Computed values

N8 Ti3 Tm5 (space group No. 166) was studied in r2SCAN, where its shear modulus of elasticity equals 165 GPa and its Young's modulus E equals 395 GPa.
Mg1 Pd1 Y1 (space group No. 189) was studied in r2SCAN, where its electrical resistivity of a square nanowire 8 nm wide at 300 K (r2SCAN, with any SOC correction) equals 42.4 μΩ cm, its τ_Drude (300 K, r2SCAN, SOC-corrected where applicable) equals 7.7 fs, its electron-phonon resistivity at 77 K in the Ziman approximation equals 11.11 μΩ cm, its unscreened plasma frequency (r2SCAN, spin-orbit corrected where applicable) equals 3.33 eV, its temperature coefficient of the phonon-limited resistivity at 300 K (r2SCAN, with any spin-orbit correction) equals 0.350 % per K and its resistivity anisotropy ρ_max/ρ_min (r2SCAN, with any spin-orbit correction) equals 2.29.
Within r2SCAN, Cu1 Pb3 Zr5 (space group No. 193) is found to have a ρ_calc of 9.64 g/cm³, a decomposition energy (negative if stable) of -43 meV/atom, a cohesive energy of the solid of 4.93 eV per atom and a DOS(EF) of 0.68 per eV per atom.
Within G₀W₀@r²SCAN, before the exciton, O10 Sn3 Ti2 (space group No. 113) is found to have a calculated G0W0 band gap without excitonic effects of 3.49 eV.
Within perturbation theory (r²SCAN), ThOTe (thorium oxytelluride) (space group No. 129) is found to have a high-frequency dielectric constant ε∞ used in the AMSET calculation of 9.8.
Ca4 S3 Te1 (space group No. 160) was studied in r²SCAN+rVV10, where its E_f equals -1.97 eV per atom.
Within r²SCAN's bands fitted to HSE06's (with spin-orbit coupling), Ag1 Ga1 Te3 Zn1 (space group No. 8) is found to have an Eg of the adopted band structure in HSE06 with spin-orbit interaction of 0.83 eV.
Within r2SCAN, Au1 Mn1 Se4 (space group No. 10) is found to have a cell volume per atom of 23.3 Å³ per atom.
Ni1 Sn1 Th1 (space group No. 216) was studied in r2SCAN, where its E_f equals -0.73 eV per atom.
Ag3In2 (space group P-3m1) was studied in r2SCAN, where its shear modulus of elasticity equals 22 GPa and its Young's modulus E equals 59 GPa.
CoTi2O5 (space group Cmcm) was studied in a learned potential, Reuss's bound at 300 K, on a structure that the potential relaxed and DFT didn't, where its MLFF Reuss bound on the bulk modulus at T = 300 K equals 184.5 GPa.
Within r²SCAN+rVV10, Ni1 Sc3 Sn2 (space group No. 62) is found to have a cell volume per atom of 20.9 Å³ per atom.
Within Boltzmann equation in r²SCAN, ZrCuSiAs-type LaZnAsO (space group P4/nmm) (temperature: 300) is found to have an average κL at 300 K (BTE, r2SCAN) of 6.12 W m⁻¹ K⁻¹, a minimum principal component of κph(300 K) from the BTE at the r²SCAN level of 3.14 W m⁻¹ K⁻¹, a κL anisotropy (max/min) at 300 K from the r²SCAN phonon BTE of 2.42, a r2SCAN average phonon linewidth-to-frequency ratio at 300 K of 2.0 % and a coherence fraction κC/(κP + κC) at 300 K from r2SCAN BTE calculations of 2.51 %.
Within an optimally tuned hybrid with spin-orbit coupling, SrAg2SnS4 (space group I222) is found to have a calculated band gap of 1.42 eV.
Ta1 V3 (210) (space group No. 225) was studied in r2SCAN, where its specific surface energy equals 2.57 J/m2.
Br2 Ge1 Nd2 (space group No. 164) was studied in HSE06+D3 (remark: 4f levels left out), where its calculated minimum vertical gap between the valence and conduction bands equals 0.66 eV and its calculated fundamental gap including spin–orbit effects equals 0.28 eV.
Within optB86b-vdW, L-Mg2NF is found to have a cell volume per atom of 11.1 Å³ per atom. In the lab, it shows a volume of 11.00 Å³/atom (diffraction).
Al1 Ru2 Sc1 (331) (space group No. 225) was studied in r2SCAN, where its specific surface energy equals 2.15 J/m2.
Al1 Br1 Ca2 O3 (space group No. 129) was studied in r2SCAN, where its shear modulus of elasticity equals 33 GPa and its Young's modulus E equals 79 GPa.
Within r2SCAN, Co4 Ga1 Tb1 (space group No. 191) is found to have a ρ_calc of 8.98 g/cm³, a decomposition energy (negative if stable) of 15 meV/atom and a DOS(EF) of 0.68 per eV per atom.
CsCl-type CsAu (space group Pm-3m) was studied in r2SCAN, where its E_f equals -0.36 eV per atom.
Within anisotropic Eliashberg theory in r²SCAN, N5 Sc8 (space group No. 166) is found to have an anisotropic Eliashberg Tc (r2SCAN, with any spin-orbit correction) of 0.2 K.
Within HSE06 with spin-orbit coupling, Ge2Se3 (space group P-31m) is found to have an Eg (HSE06+SOC) of 1.25 eV, a signed inversion gap at the HSE06 level (positive if normal, negative if inverted) of 1.25 eV and a topologically nontrivial band gap calculated with HSE06 of 0.00 eV.
calcite-type gallium borate was studied in Boltzmann equation in the hybrid HSE06, where its wave-like tunneling fraction of κL at 300 K from the Boltzmann transport equation with HSE06 equals 3.00 %, its κph anisotropy ratio (max/min, 300 K, HSE06-BTE) equals 1.02, its smallest eigenvalue of κ_lat (HSE06, phonon BTE, T = 300 K) equals 15.54 W m⁻¹ K⁻¹, its phonon ⟨Γ/ω⟩ at 300 K (HSE06, BTE) equals 1.20 % and its orientation-averaged phonon thermal conductivity at 300 K calculated with the HSE06 hybrid functional equals 15.65 W m⁻¹ K⁻¹.